* ZnKP in #194: r²SCAN density 3.10 g/cm^3, formation energy ΔE_cp relative to the most competing phases -106 meV per atom, crystal binding energy relative to isolated atoms 2.50 eV per atom
* Cs2BH4 in #156: r2SCAN+rVV10 energy width ΔE of the transparent range above the lowest plasmon resonance 4.99 eV, spectral width of the hyperbolic region 0.96 eV, chroma in the L*a*b* color space 12, lightness L* 17, CIELAB a* 11, CIELAB b* 5
* InGeI4F2 in #143, element: Ge: r²SCAN average screening-induced shift of the germanium 3d5/2 level 1.07 eV
* iron dioxide in #46: HSE06 calculated direct band gap 1.77 eV
* Na3BaSrN in P3m1: PBEsol resistivity ρ at 300 K 14.5 μΩ·cm
* Na2BaSnS4 in I-42m: r2SCAN+rVV10 net spin moment 0.00 μ_B/atom
* LaRa2I2Br5 in #11: r2SCAN+rVV10 ΔH_f -2.28 eV per atom
* cesium fluoride in #194, temperature: 300: PET-OMAD, anharmonic (SCPH), static frequency at 300 K (on a structure that the potential relaxed and DFT didn't) lowest static optical phonon frequency at Γ (SCPH, ML potential, 300 K) 26 cm⁻¹
* Ta4In9F24 in #2: r2SCAN+rVV10 calculated bandgap 0.00 eV
* TlScLa6 in #225: r²SCAN net spin moment 0.00 μ_B/atom
* Al3NaCs2F12 in #166: r2SCAN+rVV10 ΔH_f -3.71 eV per atom
* CdTh3N in #221: PBEsol net spin moment 0.00 μ_B/atom
* IrYC2 in #38: r²SCAN density 9.34 g/cm^3, formation energy ΔE_cp relative to the most competing phases 96 meV per atom, crystal binding energy relative to isolated atoms 7.00 eV per atom, D(E_F) 0.23 per eV per atom
* Fe2RuSi in F-43m: r²SCAN average volume per atom 12.0 Å3/atom
* Ca2K8Rb3H7 in #139: r²SCAN ΔH_f -0.26 eV per atom
* NaI3Br3 in #1, start: r²SCAN: G₀W₀@r2SCAN lowest direct E_g^QP (G0W0 from r2SCAN) 2.60 eV, energy difference between the lowest direct and fundamental quasiparticle gaps (G₀W₀, r²SCAN starting point) 0.00 eV
* Cs3VO(CO3)(O2)2 in Cm: r²SCAN average volume per atom 19.0 Å3/atom; vs measured: volume = 18.91 Å³/atom (296 K, diffraction)
* rubidium tetraiodozincate in #11: r2SCAN+rVV10 density 4.19 g/cm^3, formation energy ΔE_cp relative to the most competing phases -32 meV per atom, crystal binding energy relative to isolated atoms 2.61 eV per atom
* NaNbSi2O7·3H2O in #1: PBE0 calculated bandgap 6.26 eV
* cubic barium zirconate in #221: a fit to the RPA's screening (on r2SCAN's bands) range-separation parameter 1.43 Å⁻¹
* (001) Cu2Pd5Pr surface in #139: PBEsol surface formation energy 1.72 J/m2
* gallium selenide in #12: r2SCAN+rVV10 m_e* 0.36 m₀; vs measured: GaSe (hexagonal, P63/mmc): electron mass = 0.5 m_e (in the basal plane)
* lanthanum oxybromide in #129: PBEsol low-frequency dielectric constant 15.4; vs measured: LaOBr (tetragonal layered, P4/nmm): static permittivity = 9 (nanostructure, along c, 300 K, Dirac point shift in dual-gated graphene field-effect devices)
* HgMgBa in #129: r2SCAN, for the best-conducting or the mean polarisation lowest plasmon energy ħω_p (highest-conductivity or averaged polarization) 7.35 eV